formula  space group  theory  result  measured
tetragonal Sr2BiCl2  No. 139  r2SCAN  density of states N(E) averaged over approximately EF ± 0.2 eV 0.213 states/eV per atom  -
tetragonal ZrVCu2Ge4  No. 99  HSE06  density of states N(E) averaged over approximately EF ± 0.2 eV 0.141 states/eV per atom  -
delta-HfN  -  r2SCAN  density of states N(E) averaged over approximately EF ± 0.2 eV 0.296 states/eV per atom; mean Fermi speed 11.14 10⁵ m/s; unscreened plasma energy averaged over polarisation directions 9.337 eV; ⟨ρλ⟩ (orientational average) 6.544 10⁻¹⁶ Ω m²  HfN (Fm-3m): plasma energy 8.09 eV (film, 295 K, Drude-Lorentz fit to published optical spectra)
hexagonal AuAg  No. 187  HSE12s  density of states N(E) averaged over approximately EF ± 0.2 eV 0.203 states/eV per atom; mean Fermi speed 14.40 10⁵ m/s  -